CsRbSn2O3 [R-3m] (-1.6% biaxial strain parallel to (10-10)) was studied in r²SCAN, where its volume equals 24.4 Å^3/atom.

As measured, unstrained La2CuO4 (Cmce) has a volume of 13.63 Å³/atom (diffraction). Within CHGNet 0.3.0 (machine-learned potential), T′-La2CuO4 [I4/mmm] (-1.5% biaxial strain in the (100) plane) is found to have a volume of 14.4 Å^3/atom.

In the lab, Li3N (P6/mmm) shows a volume of 11.36 Å³/atom (diffraction). Within MACE-MPA-0 (machine-learned potential), Li3N [Pm-3m] is found to have a volume of 14.6 Å^3/atom.

Within PET-OMat-S (machine-learned potential), Pb3SnS4 [P4/mmm] is found to have a volume of 26.5 Å^3/atom.

SrTl2P2 [C2/m] was studied in HSE, where its volume equals 27.6 Å^3/atom.

CaBePH [P3m1] was studied in GGA-PBEsol, where its volume equals 13.0 Å^3/atom.

PdCu2 [C2/m] (uniaxial strain ∥ [100]: +2.4%) was studied in MEAM (force field), where its volume equals 12.3 Å^3/atom.

Ca2La4Sn2CN [I4/mmm] was studied in HSE12s, where its volume equals 26.6 Å^3/atom.

Pb2Se3S [Pm] was studied in HSE, where its volume equals 30.9 Å^3/atom.

Within r²SCAN+SOC, WIr4Al3 [P4/mmm] is found to have a volume of 13.7 Å^3/atom.

Within MACE-MPA-0 (machine-learned potential), MnFe2Co3 [P4/mmm] (+1.2% biaxial strain parallel to (110)) is found to have a volume of 11.9 Å^3/atom.

Within GGA-PBEsol, InSnF5 [Immm] (-1.5% biaxial strain parallel to (001)) is found to have a volume of 19.8 Å^3/atom.

TaGeP [P4/nmm] was studied in HISS, where its volume equals 15.6 Å^3/atom.

Within r²SCAN+rVV10, La2IrCuC [P4/mmm] is found to have a volume of 21.6 Å^3/atom.

NbVFe [Imma] was studied in rMS-RPBEl, where its volume equals 13.8 Å^3/atom.

Within HSE, BeCu2Br4 [I-42m] is found to have a volume of 24.8 Å^3/atom.

YScInN3 [P3m1] (-1% biaxial strain parallel to (0001)) was studied in r²SCAN, where its volume equals 12.7 Å^3/atom.

Ga3NP2 [Imm2] was studied in GGA-PBEsol, where its volume equals 16.8 Å^3/atom.

Nd2BiO2 [I4/mmm] was studied in CHGNet 0.3.0 (machine-learned potential), where its volume equals 22.5 Å^3/atom.

Hf2ZrTiS4Se4 [C2/m] was studied in r²SCAN+D3(BJ)-ATM, where its volume equals 23.4 Å^3/atom.

Ga2AsSb [P-4m2] (+1.5% biaxial strain in the (001) plane) was studied in r²SCAN, where its volume equals 26.1 Å^3/atom.

Within rigid-ion Morse (force field), CaZrGeO5 [C2/c] (+0.8% biaxial strain in the (001) plane) is found to have a volume of 13.8 Å^3/atom.

SrPbTeO6 [P312] was studied in r²SCAN+rVV10, where its volume equals 15.0 Å^3/atom.

Within HISS, Mg2Sc2MoWO8 [C2/m] (remark: not the ground state) is found to have a volume of 11.7 Å^3/atom.

CsTlCu2Cl4 [I222] was studied in DFT-LDA, where its volume equals 26.6 Å^3/atom.

ScAt3 [Cmcm] was studied in rVV10, where its volume equals 40.2 Å^3/atom.

Within DFT-LDA, SnPbGe2Te6 [P312] (-0.5% biaxial strain parallel to (0001)) is found to have a volume of 30.2 Å^3/atom.

Within HSEsol, Na2CuSbS4 [I-42m] is found to have a volume of 23.9 Å^3/atom.

Within HISS, Zr4AgAl3 [I4/mmm] is found to have a volume of 19.3 Å^3/atom.

Within HSE, CdMn2ZrO6 [R3] is found to have a volume of 11.5 Å^3/atom.

Zr6C [P-31m] was studied in r²SCAN, where its volume equals 21.3 Å^3/atom.

Al2B3N5 [I-4m2] (P = 2 GPa) was studied in HSE, where its volume equals 7.4 Å^3/atom.